DFT results

Al₂Ru₃Ir₅Ta₆ in I4mm, #107 by optB86b-vdW -> average DOS within approximately ±0.4 eV of the Fermi level 0.707 states/eV per atom
Co₃Se₄O₁₀Cl₂ in C2/m, #12, neutral vacancy on the Se sublattice, cell size N_atoms = 38 by PBE0 (remark: doubtful) -> calculated largest spacing between adjacent energy levels near the Fermi level 2.004 eV
rock-salt plutonium monobismuthide, (110) surface, 8.9 Å slab by PET-OMat-S (machine-learned potential) (remark: not the ground state) -> surface formation energy 0.77 J/m^2
Co₄MnY in F4̄3m, #216, neutral Co on the Y site, cell size N_atoms = 24 by r2SCAN -> average DOS within approximately ±0.4 eV of the Fermi level 0.768 states/eV per atom, degree of spin polarisation around EF -64.75 %, largest atomic spin magnetic moment 3.913 μB
Hf₂YN₃ in P3̄m1, #164, (112̄0) surface, 8.1 Å slab by HSE06 (remark: doubtful: it includes the strain energy of another functional's geometry) -> surface formation energy 2.61 J/m^2
Sc₃Si₂ in P4/mbm, #127, neutral vacancy on the Sc sublattice (4-fold site), cell size N_atoms = 30 by r2SCAN -> average outward displacement of the defect's nearest neighbors 0.104 Å, max. displacement of host atoms 0.112 Å
HgCu₂GeTe₂S₂ in Fmm2, #42 by PET-OMat-S (machine-learned potential) -> bulk modulus 52 GPa
dicopper tin trisulfide in Cc, #9, I dopant on a S site (site 3 of 3), 1/18 substitution by r2SCAN -> calculated E_LUMO − E_HOMO 0.022 eV
TlAsSe₃ in P2₁, #4, (100) surface, 19.1 Å slab by r2SCAN -> CBM depth below vacuum 3.81 eV
Si₃C₂Ge in P1, #1 by PBEsol -> average DOS within approximately ±0.4 eV of the Fermi level 0.147 states/eV per atom
Al₄CuPd₃La₂ in P4̄m2, #115, Ni dopant on a Pd site (4-fold site), 1/12 substitution by r2SCAN -> average DOS within approximately ±0.4 eV of the Fermi level 0.678 states/eV per atom
CdTlSbBr₆ in P312, #149, neutral vacancy on the Br sublattice, 27-atom cell, μi = μi(pure element) by BLYP (remark: doubtful: it includes the strain energy of another functional's geometry) -> formation energy E_f 2.08 eV
Pb₂AsI in R3m, #160 by PBEsol -> average DOS within approximately ±0.4 eV of the Fermi level 0.114 states/eV per atom
demicheleite-(Cl) (BiSCl) in Pnma, Mg substituting for Bi, 25% Mg by rev-vdW-DF2 (remark: doubtful: the moment doesn't fit the electron count, so bands are partly filled on this k-mesh) -> net magnetic moment of the simulation cell (spin only) 0.666 μB, largest atomic spin magnetic moment 0.218 μB
Cs2NbCl4I2 in I4/mmm by PET-OMat-S (machine-learned potential) -> V/N 38.6 Å3/atom
Cu₃AgPt in I4mm, #107, neutral Ag on the Pt site, cell size N_atoms = 25 by PBEsol (remark: doubtful) -> average DOS within approximately ±0.4 eV of the Fermi level 0.368 states/eV per atom
GaInNAs in R3m, #160, (112̄0) surface, 9.3 Å slab by HISS -> CBM depth below vacuum 4.47 eV
TaNi6Zn in P-6m2 by HSE12 (remark: doubtful: the average over energy may be far from the value at the Fermi level itself, and can even change the other way) -> average DOS within approximately ±0.4 eV of the Fermi level 0.256 states/eV per atom
FePtO₂ in R3̄m, #166, (112̄0) surface, 8.3 Å slab by PBEsol -> magnetic moment 0.44 Bohr magnetons per atom
ZnCd₂S₃ in Cc, #9 by PET-OMat-S (machine-learned potential) -> V/N 24.0 Å3/atom
Cu2HgSnS4 in I-42m, Ge substituting for Cu, 1 in 8 by r2SCAN -> substitution energy 2.21 eV
Ti₂WZr₂C₅ in R3m, #160, Ta dopant on a Zr site (site 1 of 2), 1/8 substitution by r2SCAN+SOC (remark: doubtful: it includes the strain energy of another functional's geometry) -> substitution energy 0.05 eV
M'-yttrium tantalate in P2/c, #13 by SevenNet-0 (machine-learned potential) -> V/N 12.7 Å3/atom [observed: volume = 12.22 Å³/atom (diffraction)]
RhZrMg₂ in I4/mmm, #139 by r2SCAN -> average DOS within approximately ±0.2 eV of the Fermi level 0.493 states/eV per atom
Ga₄In₄Se₇Te in P1, #1, neutral vacancy on the In sublattice (site 2 of 4), 32-atom cell, μi = μi(pure element) by r2SCAN+D3(BJ) -> formation energy E_f 3.09 eV
ZrHf₃S₂Se₆ in Cm, #8, neutral vacancy on the Se sublattice (site 2 of 4), 36-atom cell, μi = μi(pure element) by r2SCAN+D3(BJ) -> formation energy E_f 3.64 eV
SnVHf₂S₈ in P2/m, #10, neutral vacancy on the S sublattice (next to 1 Hf and 2 V), 36-atom cell, μi = μi(pure element) by optPBE-vdW (remark: doubtful: it includes the strain energy of another functional's geometry) -> formation energy E_f 1.50 eV
GaB₃N₂P₂ in Cm, #8, neutral B on the Ga site (3-fold site), 32-atom cell, μi = μi(pure element) by MS-B86bl (remark: doubtful: it includes the strain energy of another functional's geometry) -> formation energy E_f -0.29 eV
FrTlCl3 in Fm-3m, (110) surface, 11.7 Å film by HISS -> calculated smallest direct gap 2.261 eV
Mg2Cd3S4Te in I-4m2, Ga substituting for Cd (next to 4 S), 1 in 15 by HSE06 -> substitution energy 1.45 eV
Cu2Au6In in Immm by HISS (remark: doubtful: the cell and its end members may not have kept one structure) -> formation energy referenced to the I4/mmm phases of Cu₈In and Au₈In -35.54 meV per atom
Ga₄Ba in I4/mmm, #139 by PET-MAD-S 1.6 (machine-learned potential) -> V/N 22.3 Å3/atom [observed: volume = 22.48 Å³/atom (diffraction)]